Simulation summary

- BiNbSe4, sheet, -1.5% uniaxial strain in its plane, at right angles to a shortest lattice vector: LDA E_vac − E_F 5.75 eV
- RuO2 (P42/mnm), at 3 GPa: WC volume 10.3 Å³ per atom; vs measured: RuO2 (P42/mnm) at ambient pressure: volume 10.45 Å³/atom (diffraction)